Calculated properties

crystal  space group  functional  remark  result  observed
intermetallic FeCoNi<sub>6</sub>  Fm-3m, #225  PBEsol  -  elastic constant C44 157.1 GPa; highest zone-centre vibration of the computed cell 306.1 cm⁻¹; largest spin moment on one atom 2.848 μB; Poisson's ratio (Hill average) 0.289; longitudinal speed of sound in a polycrystal 6.442 km/s; transverse speed of sound in a polycrystal 3.507 km/s  -
BaCu<sub>2</sub>GaS<sub>4</sub> (barium copper gallium sulfide)  I-42m, #121  PET-OMAD-S (machine-learned potential)  -  elastic constant C44 22.25 GPa; Poisson's ratio (Hill average) 0.333; longitudinal speed of sound in a polycrystal 4.542 km/s; transverse speed of sound in a polycrystal 2.274 km/s; elastic Debye temperature 277.7 K  -
intermetallic Zr<sub>2</sub>Mo<sub>3</sub>Ir  P6<sub>3</sub>/mmc, #194  PET-OMAD-S (machine-learned potential)  -  elastic constant C44 52.14 GPa; highest zone-centre vibration of the computed cell 301.4 cm⁻¹; Poisson's ratio (Hill average) 0.356; longitudinal speed of sound in a polycrystal 5.119 km/s; transverse speed of sound in a polycrystal 2.419 km/s; elastic Debye temperature 313.2 K  -
Sn6SiGe7  R3m  SevenNet-l3i5+D3(BJ) (machine-learned potential)  -  elastic constant C44 12.83 GPa; Poisson's ratio (Hill average) 0.371; Vickers hardness (empirical estimate) 2.382 GPa  -
AlAs<sub>2</sub>In<sub>2</sub>N  I-4m2, #119  PBEsol  -  elastic constant C44 42.05 GPa; Poisson's ratio (Hill average) 0.314; Vickers hardness (empirical estimate) 5.075 GPa; longitudinal speed of sound in a polycrystal 4.796 km/s; transverse speed of sound in a polycrystal 2.498 km/s; elastic Debye temperature 298.8 K  -
intermetallic La<sub>2</sub>Pd<sub>2</sub>Sn  P4/mbm, #127  SevenNet-l3i5 (machine-learned potential)  -  elastic constant C44 15.56 GPa; Poisson's ratio (Hill average) 0.402; longitudinal speed of sound in a polycrystal 3.357 km/s; transverse speed of sound in a polycrystal 1.360 km/s; elastic Debye temperature 156.9 K  -
intermetallic Fe<sub>2</sub>Pt<sub>3</sub>Ni  P4/mmm, #123  EAM (force field)  -  elastic constant C44 87.90 GPa; Poisson's ratio (Hill average) 0.379; longitudinal speed of sound in a polycrystal 4.182 km/s; transverse speed of sound in a polycrystal 1.844 km/s; elastic Debye temperature 265.2 K  -
intermetallic Fe<sub>5</sub>Rh<sub>3</sub>  Im-3m, #229  r2SCAN  -  elastic constant C44 126.6 GPa; largest spin moment on one atom 3.304 μB; orbital moment of the most magnetic element 0.064 μB; Poisson's ratio (Hill average) 0.286; longitudinal speed of sound in a polycrystal 6.152 km/s; transverse speed of sound in a polycrystal 3.370 km/s  -
Sr2NH  P-3m1  HSE06  -  elastic constant C44 11.17 GPa; Poisson's ratio (Hill average) 0.259; longitudinal speed of sound in a polycrystal 4.203 km/s; transverse speed of sound in a polycrystal 2.397 km/s; elastic Debye temperature 293.6 K  -
intermetallic Ir<sub>2</sub>CoNi  I4/mmm, #139  MACE-MPA-0 (machine-learned potential)  -  elastic constant C44 193.0 GPa; Poisson's ratio (Hill average) 0.281  -
Cd<sub>4</sub>ZnSe<sub>5</sub> (cadmium zinc selenide)  I-4, #82  Stillinger-Weber (force field)  -  elastic constant C44 35.75 GPa; highest zone-centre vibration of the computed cell 299.9 cm⁻¹; Poisson's ratio (Hill average) 0.266; longitudinal speed of sound in a polycrystal 4.157 km/s; transverse speed of sound in a polycrystal 2.347 km/s; elastic Debye temperature 260.3 K  -
AgSn<sub>4</sub>Sb<sub>5</sub> (silver tin antimonide)  I4/mmm, #139  PET-OMat-S (machine-learned potential)  -  elastic constant C44 9.31 GPa; Poisson's ratio (Hill average) 0.319; longitudinal speed of sound in a polycrystal 3.451 km/s; transverse speed of sound in a polycrystal 1.780 km/s; elastic Debye temperature 194.3 K  -
TiTaMnIr  F-43m  PBEsol  -  elastic constant C44 86.98 GPa; Poisson's ratio (Hill average) 0.399; longitudinal speed of sound in a polycrystal 4.834 km/s; transverse speed of sound in a polycrystal 1.984 km/s; elastic Debye temperature 275.0 K; spin polarisation near the Fermi level 15.96 %  -
intermetallic Ti<sub>3</sub>Ir<sub>2</sub>Pd  P4/mmm, #123  PET-OMat-S (machine-learned potential)  -  elastic constant C44 68.75 GPa; Poisson's ratio (Hill average) 0.353; longitudinal speed of sound in a polycrystal 4.859 km/s; transverse speed of sound in a polycrystal 2.317 km/s; elastic Debye temperature 312.4 K  -
intermetallic FeCo<sub>4</sub>Ni<sub>4</sub>  I4/mmm, #139  PET-OMat-S (machine-learned potential)  -  elastic constant C44 129.6 GPa; Poisson's ratio (Hill average) 0.295; longitudinal speed of sound in a polycrystal 5.769 km/s; transverse speed of sound in a polycrystal 3.111 km/s; elastic Debye temperature 466.5 K  -
intermetallic Co<sub>4</sub>Pt<sub>5</sub>Ni<sub>4</sub>  I4/m, #87  PET-OMat-S (machine-learned potential)  -  elastic constant C44 115.4 GPa; Poisson's ratio (Hill average) 0.307; longitudinal speed of sound in a polycrystal 4.595 km/s; transverse speed of sound in a polycrystal 2.425 km/s; elastic Debye temperature 344.4 K  -
LuMgNO  P4/mmm, #123  HSE06  -  elastic constant C44 139.8 GPa; Poisson's ratio (Hill average) 0.191; longitudinal speed of sound in a polycrystal 6.580 km/s; transverse speed of sound in a polycrystal 4.069 km/s; elastic Debye temperature 584.4 K  -
VRu<sub>3</sub>Si<sub>2</sub> (vanadium ruthenium silicide)  P4/mmm, #123  MACE-MPA-0 (machine-learned potential)  -  elastic constant C44 120.6 GPa; Poisson's ratio (Hill average) 0.326; longitudinal speed of sound in a polycrystal 6.955 km/s; transverse speed of sound in a polycrystal 3.537 km/s; elastic Debye temperature 503.1 K  -
Pb2CGe  R3m  PET-MAD-S 1.6 (machine-learned potential)  -  elastic constant C44 21.85 GPa; Poisson's ratio (Hill average) 0.314; longitudinal speed of sound in a polycrystal 3.205 km/s; transverse speed of sound in a polycrystal 1.668 km/s; elastic Debye temperature 189.4 K  -
Pb<sub>4</sub>Se<sub>4</sub>SnTe  R-3m, #166  PET-MAD-S 1.6 (machine-learned potential)  -  elastic constant C44 36.48 GPa; Poisson's ratio (Hill average) 0.289; longitudinal speed of sound in a polycrystal 3.141 km/s; transverse speed of sound in a polycrystal 1.712 km/s; elastic Debye temperature 182.4 K  Pb0.8Sn0.2Se0.8Te0.2 (alloy, Fm-3m): Debye temperature = 189.3 K (from elastic constants, from measured sound speeds)
cadmium silicon phosphide chalcopyrite  -  PET-OMAD-S (machine-learned potential)  -  elastic constant C44 49.70 GPa; Poisson's ratio (Hill average) 0.299; longitudinal speed of sound in a polycrystal 5.728 km/s; transverse speed of sound in a polycrystal 3.069 km/s; elastic Debye temperature 370.4 K  Debye temperature = 282 K (chalcopyrite)
Na<sub>4</sub>InBr<sub>5</sub> (sodium indium bromide)  I4/m, #87  SevenNet-l3i5 (machine-learned potential)  -  elastic constant C44 6.33 GPa; Poisson's ratio (Hill average) 0.295; longitudinal speed of sound in a polycrystal 2.889 km/s; transverse speed of sound in a polycrystal 1.556 km/s; elastic Debye temperature 166.5 K  -
ZrSe2  R-3m  PET-MAD-S 1.6+D3(BJ) (machine-learned potential)  -  elastic constant C44 5.98 GPa; Poisson's ratio (Hill average) 0.265  -
MoFe4  P-1  CHGNet 0.3.0 (machine-learned potential)  -  elastic constant C44 75.51 GPa; Poisson's ratio (Hill average) 0.394; longitudinal speed of sound in a polycrystal 4.894 km/s; transverse speed of sound in a polycrystal 2.050 km/s; elastic Debye temperature 300.4 K  -
intermetallic Zr<sub>4</sub>TiZn  P4/mmm, #123  MACE-MPA-0 (machine-learned potential)  doubtful: it relaxed to a cell whose proportions differ from the given one's by over 8%  elastic constant C44 59.43 GPa; Poisson's ratio (Hill average) 0.362; longitudinal speed of sound in a polycrystal 4.595 km/s; transverse speed of sound in a polycrystal 2.139 km/s; elastic Debye temperature 260.6 K  -
K<sub>5</sub>LiSb<sub>2</sub> (potassium lithium antimonide)  R-3m, #166  MACE-MPA-0 (machine-learned potential)  -  elastic constant C44 3.29 GPa; Poisson's ratio (Hill average) 0.314  -
CrCo4Ga3  P4/mmm  MACE-MPA-0 (machine-learned potential)  -  elastic constant C44 112.3 GPa; Poisson's ratio (Hill average) 0.323  -
Ta<sub>2</sub>Co<sub>6</sub>B (tantalum cobalt boride)  Fm-3m, #225  PBEsol  -  elastic constant C44 129.6 GPa; largest spin moment on one atom 0.165 μB; Poisson's ratio (Hill average) 0.308; longitudinal speed of sound in a polycrystal 5.985 km/s; transverse speed of sound in a polycrystal 3.153 km/s; elastic Debye temperature 472.9 K  -
intermetallic Ti<sub>4</sub>CoCu<sub>3</sub>  I4mm, #107  PET-OMat-S (machine-learned potential)  -  elastic constant C44 79.89 GPa; Poisson's ratio (Hill average) 0.308; longitudinal speed of sound in a polycrystal 5.690 km/s; transverse speed of sound in a polycrystal 2.996 km/s; elastic Debye temperature 413.3 K  -
RbSn<sub>2</sub>Cl<sub>5</sub> (rubidium tin chloride)  I4/mcm, #140  MACE-MPA-0 (machine-learned potential)  -  elastic constant C44 5.60 GPa; Poisson's ratio (Hill average) 0.238  -
CsRbCd<sub>2</sub>Sb<sub>2</sub> (cesium rubidium cadmium antimonide)  P4mm, #99  MACE-MPA-0 (machine-learned potential)  -  elastic constant C44 7.17 GPa; Poisson's ratio (Hill average) 0.285; longitudinal speed of sound in a polycrystal 2.374 km/s; transverse speed of sound in a polycrystal 1.302 km/s; elastic Debye temperature 129.4 K  -
CO<sub>2</sub>Zr<sub>6</sub>  P-31m, #162  SevenNet-0 (machine-learned potential)  -  elastic constant C44 5.81 GPa; Poisson's ratio (Hill average) 0.441; longitudinal speed of sound in a polycrystal 5.053 km/s; transverse speed of sound in a polycrystal 1.638 km/s; elastic Debye temperature 217.7 K  -